Computed values

As measured, BAs (cubic, F-43m) has a band gap of 2.1 eV (single crystal, (110) face, approximate, interior of cleaved surface, p-type, possible tip-induced band bending, scanning tunnelling spectroscopy). When the (110) surface of cubic BAs in F-43m (15.2 Å film) is calculated with HSE06@PBE, the theoretical bandgap is 1.05 eV. When TiRuGe2O8 in Imm2, no. 44 is calculated with PBE (remark: doubtful: the gap is so narrow that the bands may be crossed or inverted), the theoretical bandgap is 0.07 eV. Experimentally, bulk BiOCl (tetragonal, P4/nmm) has a band gap of 3.44 eV (powder, UV-vis diffuse reflectance). We ran PBE+D3(BJ) on a two-dimensional (2D) nanosheet of tetragonal BiOCl in P4/nmm, no. 129 (2L) and found that its theoretical bandgap is 2.70 eV. In experiments on bulk Au (phase not stated), the band gap is 0 eV (a metal, no gap). We ran PBE+rVV10L on Au(110) surface in Im-3m, no. 229 (slab thickness = 4.6 Å) and found that its theoretical bandgap is 0.00 eV. We ran HSE06 on ordered Mg0.5Cd0.5S(11-20) surface in P3m1, no. 156 (slab thickness = 8.2 Å) and found that its theoretical bandgap is 3.50 eV. When ordered Sn0.5Si0.5O2 in Pmn21, no. 31 is calculated with HSE06, the theoretical bandgap is 3.56 eV. When Sc2Ge2S5 in P-3m1, no. 164 is calculated with rev-vdW-DF2, the theoretical bandgap is 0.97 eV. When Si2CGe(11-20) surface in P3m1, no. 156 (slab thickness = 5.2 Å) is calculated with PBE+D3(BJ), the theoretical bandgap is 0.00 eV. As measured, Si0.5Ge0.5 (alloy, amorphous) has an optical gap of 1.45 eV (film, hydrogenated a-Si,Ge:H, about 50 at.% Ge, glow discharge, Tauc plot). When zinc-blende Si0.5Ge0.5(110) surface in F-43m, no. 216 (H-capped slab of thickness 9.9 Å) is calculated with optB88-vdW, the theoretical bandgap is 1.19 eV. When KAgSb2S4 in C2, no. 5 is calculated with HSE06, the theoretical bandgap is 1.39 eV. When Hf3AlN(110) surface in Cmcm, no. 63 (slab thickness = 9.5 Å) is calculated with PBEsol, the theoretical bandgap is 0.00 eV. As measured, bulk Ga2O3 (β, C2/m) has an optical gap of 4.7 eV (single crystal, (100) face, UV transmission). When the (100) surface of beta-Ga2O3 in C2/m (17.9 Å film) is calculated with PBE0@PBE, the theoretical bandgap is 4.73 eV. We ran PBE+D3 on ordered Cd0.5Hg0.5Se0.5Te0.5 in P3m1, no. 156 and found that its theoretical bandgap is 0.00 eV. When KCaCO3F(11-20) surface in P-6m2, no. 187 (slab thickness = 7.7 Å) is calculated with r2SCAN, the theoretical bandgap is 4.52 eV. We ran HSE06@PBE on ordered Sn0.5Ge0.5S0.5Se0.5(11-20) surface in R3m, no. 160 (slab thickness = 8.0 Å) and found that its theoretical bandgap is 1.22 eV. When ordered Li2TiSi0.5Ge0.5O5 in P-4m2, no. 115 is calculated with PBE+U, the theoretical bandgap is 3.69 eV.